DFT results

Task: estimate the DFT (PBEsol) result for Se-site I (I_Se) (site 4 of 4) in ordered Cd0.875Hg0.125Se0.75Te0.25 [Amm2] (1/12 substitution).
Answer: ΔE_sub 0.58 eV

Q: What does DFT (r2SCAN) give for TiWAl6 [P4/mmm]?
A: The lattice constant a is 3.798 Å and the lattice constant c is 8.394 Å.

Task: estimate the EAM (force field) result for ordered W0.4Mo0.6 (100) [C2/m] (thickness t = 10.5 Å).
Answer: surface formation energy 2.59 J/m2

Q: What does DFT (PBE) give for TiTaGe2Si2 (100) [C2] (thickness t = 8.6 Å)?
A: The work function Φ is 4.32 eV.

Task: estimate the HSE06@PBE result for SnS (110) [Pnma] (thickness t = 9.4 Å).
Answer: calculated band-gap energy 1.12 eV
In experiments on bulk SnS (orthorhombic, Pnma), the band gap is 1.08 eV (single crystal, 300 K, indirect, optical absorption).

Q: What does DFT-LDA give for hexagonal Ni3Sn (10-10) (thickness t = 9.1 Å)?
A: The density of electronic states g(E) within roughly 0.2 eV on either side of the Fermi level is 1.012 states/eV per atom.

Task: estimate the DFT (PBE) result for Ta-site W (W_Ta) in ordered BTa0.5Nb0.5O4 [I-4m2] (1/4 substitution).
Answer: ΔE_sub 3.81 eV

Task: estimate the DFT (PBE) result for ordered Cd0.25Hg0.75S [P-43m].
Answer: lattice constant a 5.984 Å, theoretical density 6.530 g/cm3, mean nearest-neighbor separation 2.579 Å and average bond length from Hg to its 4 closest atoms 2.599 Å

Task: estimate the DFT (PBEsol) result for Al8C4S3O [R3m].
Answer: theoretical density 2.635 g/cm3, mean nearest-neighbor separation 1.988 Å, lattice constant a 6.750 Å, lattice constant c 18.01 Å, average bond length from O to its 4 closest atoms 2.196 Å and average bond length from S to its 4 closest atoms 2.379 Å

Q: What does DFT (PBEsol) give for Zn substituting for Re in hcp Re [P63/mmc] (1 in 36)?
A: The density of electronic states g(E) within roughly 0.4 eV on either side of the Fermi level is 0.837 states/eV per atom.

Task: estimate the hybrid DFT (HSE06) result for OsS2 (100) [Pnnm] (thickness t = 18.0 Å) (remark: doubtful: the k-mesh, or the interpolation on it, may be too coarse).
Answer: work function Φ 5.36 eV

Q: What does PBEsol+D3 give for Al4AsP3 [P-43m]?
A: The enthalpy of formation is -0.53 eV per atom.

Q: What does PBEsol+D3(BJ) give for the (110) surface of zinc-blende ZnSe [F-43m] (12.0 Å film)?
A: The E_vac − E_CBM is 3.92 eV.
In the lab, it shows an electron affinity of 4.12 eV ((110) face, photoemission ionisation energy minus band gap).

Q: What does MS2 give for the (110) surface of RuIrGaAl [P4mm] (8.5 Å film) (remark: doubtful: it includes the strain energy of another functional's geometry)?
A: The surface formation energy is 2.33 J/m2.

Task: estimate the DFT (PBEsol) result for ZrP2 (010) [Pnma] (thickness t = 5.2 Å).
Answer: mean nearest-neighbor separation 2.338 Å, extent of the slab's atomic coordinates along the surface normal 3.874 Å and shortest interatomic distance 2.192 Å

Q: What does PET-OMat-S (machine-learned potential) give for ordered SiSe1.5S0.5 [C2]?
A: The mean atomic volume is 26.7 Å³/atom.

Task: estimate the DFT (PBE) result for the (010) surface of TiSi [Cmmm] (6.3 Å film).
Answer: density of electronic states g(E) within roughly 0.2 eV on either side of the Fermi level 0.757 states/eV per atom

Task: estimate the DFT (PBEsol) result for a slab model of the (0001) surface of TaCo3 (thickness t ≈ 10 Å).
Answer: lattice constant a 5.089 Å, mean nearest-neighbor separation 2.483 Å and separation of the outermost nuclei along the surface normal 8.240 Å

Q: What does DFT (PBEsol) give for In-site Cd (Cd_In) (next to 3 N) in In3GaN3As [Pm] (8.33% Cd doping) (remark: doubtful: the cells may differ in a second way, such as a distortion that only some of them made, so their differences needn't come from the stated change)?
A: The density of electronic states g(E) within roughly 0.4 eV on either side of the Fermi level is 0.098 states/eV per atom.

Q: What does LAK give for a freestanding sheet of PbSe?
A: The calculated band-gap energy is 2.05 eV.

Q: What does DFT (r2SCAN) give for Sc3InAlGaN6 [Cm]?
A: The one-third of the trace of the high-frequency dielectric tensor is 8.020 and the polarization-averaged long-wavelength refractive index is 2.832.

Task: estimate the WC result for PtPdSi2 (010) [Pmc2_1] (thickness t = 12.0 Å) (remark: doubtful: it includes the strain energy of another functional's geometry).
Answer: surface formation energy 2.17 J/m2

Task: estimate the DFT (PBEsol) result for a slab model of the (010) surface of ordered Mg0.5Zn0.5O (~11 Å thick ({10-10} of the parent hexagonal lattice), outermost Mg replaced by Cd).
Answer: valence band maximum below the vacuum level 5.15 eV

Task: estimate the PET-MAD-S 1.6 (machine-learned potential) result for Sn2SSe [R-3m].
Answer: enthalpy of formation -0.42 eV per atom

Task: estimate the SevenNet-l3i5 (machine-learned potential) result for IrSi [P2_13].
Answer: mean atomic volume 13.5 Å³/atom
Measurements on IrSi (Pnma) find a volume of 13.99 Å³/atom (diffraction).

Task: estimate the DFT (PBEsol) result for MnSe (001) [Fm-3m] (thickness t = 10.5 Å) (remark: not the ground state).
Answer: mean nearest-neighbor separation 2.578 Å, extent of the slab's atomic coordinates along the surface normal 8.177 Å and shortest interatomic distance 2.553 Å

Q: What does PET-OMat-S+D3(BJ) (machine-learned potential) give for Se [C2]?
A: The mean atomic volume is 25.3 Å³/atom.
Experiment gives Se (P21/c) a volume of 29.81 Å³/atom (299 K, diffraction).

Task: estimate the r²SCAN+D3(BJ) result for YTaS6 [Pm].
Answer: lattice constant a 5.114 Å, unit-cell edge length b 3.547 Å, lattice constant c 9.168 Å, theoretical density 4.647 g/cm3, mean nearest-neighbor separation 2.321 Å and conventional unit cell angle β 96.71 deg

Task: estimate the SevenNet-0 (machine-learned potential) result for In-site Pb (Pb_In) (next to 6 In and 6 Nb) in TiNbInC [P-6m2] (1/8 substitution).
Answer: ΔE_sub 0.68 eV

Task: estimate the MACE-MPA-0 (machine-learned potential) result for neutral C in an interstitial position (C_i) in SnPtTe4 [P2/m] (relative to the pure elements, supercell of 24 atoms).
Answer: formation enthalpy 3.38 eV

Task: estimate the mBJ result for neutral antisite Si on the Ge sublattice (Si_Ge) in ordered Ge0.5Si0.5O2 [P-42_1m] (24-atom simulation cell).
Answer: calculated largest E_g near the Fermi energy 4.644 eV and calculated HOMO-LUMO energy gap ΔE_HL 4.644 eV

Q: What does DFT (PBE) give for Cs8BaPbBr12 [R-3]?
A: The theoretical density is 3.825 g/cm3, the mean nearest-neighbor separation is 3.350 Å, the lattice constant a is 14.19 Å, the lattice constant c is 17.67 Å, the average bond length from Pb to its 6 closest atoms is 3.073 Å and the average bond length from Ba to its 6 closest atoms is 3.198 Å.